First-principles data

PBEsol+DMFT predicts that W2MoSnC4 [P3m1] has a largest local d moment surviving at long times in the paramagnet of 0.060 μB, a maximum instantaneous local moment of a d shell of 1.712 μB and a quasiparticle mass enhancement factor m*/m_b of 1.018.
HSE12s predicts that MoP2 [Cmc21] (-1.5% uniaxial strain along [100]) has an average volume per atom of 14.2 A^3/atom.
DFT (PBEsol) predicts that Sr2MnCdO2Se2 [Cm] has a directional harmonic mean hole mass ⟨1/m_h*⟩⁻¹ of 4.039 m0, a Hill shear modulus of 25.04 GPa, a Young's modulus (Voigt–Reuss–Hill average) of 65.71 GPa, a max. Γ phonon freq. (computed cell) of 596.1 1/cm, a max. atomic spin moment m_s of 3.583 μB and a Hill-averaged Poisson ratio of 0.312.
r2SCAN meta-GGA predicts that scandium tantalate [I-4m2] (-2.25% strain applied along the [001] axis) (remark: doubtful: two programs disagree under PBEsol) has a phonon thermal conductivity along the c-axis at room temperature of 4.756 W/(m K).
Experiment gives unstrained Sr3V2O8 (R-3m) a band gap of 3.45 eV (powder, 295 K, UV-visible diffuse reflectance). r2SCAN meta-GGA gives palmierite-type strontium orthovanadate (+3% biaxial strain in (10-10), no Poisson relaxation) a calculated minimum direct energy gap of 4.175 eV.
OFR2 predicts that SnGe6C [P3m1] (+2.25% strain applied along the [0001] axis) has a near-Fermi-level density of states (DOS, window half-width ≈ 0.2 eV) of 0.201 states/eV per atom, a ΔE vs. the undeformed cell of 5.333 meV atom⁻¹ and a σ (uniaxial, tension positive) of 3.557 GPa.
PET-MAD-S 1.6 (machine-learned potential) predicts that NiAs-type titanium monosulfide (uniaxially strained by -3.6% along [1-100], zero transverse strain) has a ΔE vs. the undeformed cell of 11.97 meV atom⁻¹ and a σ (uniaxial, tension positive) of -7.301 GPa.
WC predicts that Ba2TaMnO6 [Fm-3m] (remark: not the ground state) has a near-Fermi-level density of states (DOS, window half-width ≈ 0.2 eV) of 0.177 states/eV per atom, a spin polarization ratio near the Fermi energy of 99.99 % and a max. atomic spin moment m_s of 3.573 μB.
r2SCAN+D4 predicts that ordered Cd0.25Hg0.75Te [R3m] has an enthalpy of formation of -0.27 eV atom⁻¹.
rev-vdW-DF2 gives Nb2SnSe6 [P-3m1] a bulk modulus B_0 of 38 GPa.
r2SCAN meta-GGA predicts that ordered HgSi0.25Ge0.75Te [P3m1] (-0.75% equibiaxial strain in (0001)) (remark: without LO-TO splitting) has a highest phonon wavenumber at q = 0 (without LO–TO splitting) of 227 1/cm.
r2SCAN+D3(BJ) gives LiSe8 [C2/m] (remark: without LO-TO splitting) a highest phonon wavenumber at q = 0 (without LO–TO splitting) of 373 1/cm.